{"compound": "CuNbGe", "space_group": "I4/mmm", "method": "r2SCAN", "calculated band gap [eV]": 0.0}
{"compound": "monoclinic Hf₂ZrSSe₅", "space_group": "Cm", "method": "HSE06+D3", "calculated band gap [eV]": 1.2}
{"compound": "hexagonal Mg₂ZnO₃", "space_group": "P-6m2", "system": "biaxial ε∥ = +2%, (0001) plane", "method": "r2SCAN", "calculated band gap [eV]": 2.3}
{"compound": "cubic NbSb", "space_group": "P2₁3", "method": "WC", "calculated band gap [eV]": 0.0}
{"compound": "monoclinic BaPbCdO₂Cl₂", "space_group": "Cm", "system": "same cell size and shape as SrPbCdO₂Cl₂", "method": "HSE06", "calculated band gap [eV]": 3.9}
{"compound": "MoSi2-type Ti₂Pd", "system": "-2.25% axial strain in the [100] direction", "method": "r2SCAN", "calculated band gap [eV]": 0.0}
{"compound": "orthorhombic TaW₂", "space_group": "Cmmm", "method": "HSE06", "calculated band gap [eV]": 0.0}
{"compound": "paraelectric BaAl₂O₄", "method": "B1WC", "calculated band gap [eV]": 5.4, "measured": "BaAl2O4 (P63): optical gap 6.5 eV (roughly, at 10 K, by ultraviolet excitation spectroscopy, on a powder)"}
{"compound": "tetragonal Ti₃CN₂", "space_group": "I4/mmm", "method": "r2SCAN", "calculated band gap [eV]": 0.0}
{"compound": "triclinic HgGaBr₄", "space_group": "P-1", "system": "external pressure of 4.5 GPa", "method": "HSE06+D3(BJ)", "calculated band gap [eV]": 3.3}
{"compound": "rhombohedral NaBi₂TaO₆", "space_group": "R3", "system": "biaxial ε∥ = -1.5%, (10-10) plane", "method": "HSE06", "calculated band gap [eV]": 4.2}
{"compound": "tetragonal Na₂K₂SSe", "space_group": "P4mm", "method": "r2SCAN+rVV10", "calculated band gap [eV]": 2.1}
{"compound": "tetragonal BaAgO₂", "space_group": "P4/mmm", "method": "WC", "calculated band gap [eV]": 0.0}
{"compound": "tetragonal PtNiAgAl₃", "space_group": "P4mm", "method": "HSE06", "calculated band gap [eV]": 0.0}
{"compound": "monoclinic Cu₅Ge", "space_group": "C2/m", "method": "HISS", "calculated band gap [eV]": 0.0}
{"compound": "SbRh3", "space_group": "Pm-3m", "system": "+2.4% biaxial strain in the (001) plane, other dimensions held", "method": "HSE06", "calculated band gap [eV]": 0.0}
{"compound": "tetragonal GaAl₂P₃", "space_group": "I-4m2", "system": "biaxial ε∥ = +2%, (001) plane", "method": "HSE06", "calculated band gap [eV]": 2.1}
{"compound": "cubic Au₂Al", "space_group": "Fm-3m", "method": "HSE06", "calculated band gap [eV]": 0.0, "measured": "Au2Al (phase not stated): band gap 0 eV (metallic, no gap)"}
{"compound": "trigonal Sr₂PbSe₃", "space_group": "P-3m1", "method": "PBEsol", "calculated band gap [eV]": 1.6}
{"compound": "rhombohedral RhCu", "space_group": "R-3m", "method": "PBEsol+DMFT", "calculated band gap [eV]": 0.0}
{"compound": "β-cristobalite SiO₂", "space_group": "I-42d", "method": "HSE06", "calculated band gap [eV]": 7.6, "measured": "SiO2 (amorphous, fused silica): band gap 9.0 eV (298 K)"}
{"compound": "rhombohedral Ba₂SrRuSe₆", "space_group": "R-3", "method": "HSE06", "calculated band gap [eV]": 0.0}
{"compound": "orthorhombic Ta₃N₅", "space_group": "Cmcm", "system": "biaxial ε∥ = +1.5%, (010) plane", "method": "AM05", "calculated band gap [eV]": 1.0}
{"compound": "MgCdSn2P2As2", "space_group": "P1", "system": "+3% uniaxial strain along [100], other dimensions held", "method": "HSE06", "calculated band gap [eV]": 1.0}
{"compound": "SnSiGe3O9", "space_group": "C2", "method": "HSE06", "calculated band gap [eV]": 4.6}
{"compound": "MgHg2ZnSe4", "space_group": "R3m", "system": "+1.6% uniaxial strain along [0001]", "method": "HISS+SOC", "calculated band gap [eV]": 1.1}
{"compound": "tetragonal Pd₄NiAu", "space_group": "P4/mmm", "method": "HSE06", "calculated band gap [eV]": 0.0}
{"compound": "Ba2ZnIn3", "space_group": "Cm", "method": "MS-PBEl", "calculated band gap [eV]": 0.0}
{"compound": "monoclinic CuP₂", "space_group": "P2₁/c", "method": "GW (G0W0@PBEsol)", "calculated band gap [eV]": 1.2, "measured": "band gap 1.51 eV (optical absorption edge at room temperature)"}
{"compound": "monoclinic ZnInAlSe₂S₂", "space_group": "C2", "method": "DD-RSH-CAM", "calculated band gap [eV]": 3.2}
{"compound": "monoclinic Li₃VO₄", "space_group": "C2/m", "system": "same cell size and shape as Li₃TaO₄", "method": "HISS", "calculated band gap [eV]": 3.5, "measured": "unstrained Li3VO4 (Pmn21): optical gap 3.87 eV (single crystal, UV-visible transmission edge)"}
{"compound": "anti-Ruddlesden-Popper Ca₄Sb₂O", "method": "LDA", "calculated band gap [eV]": 0.7}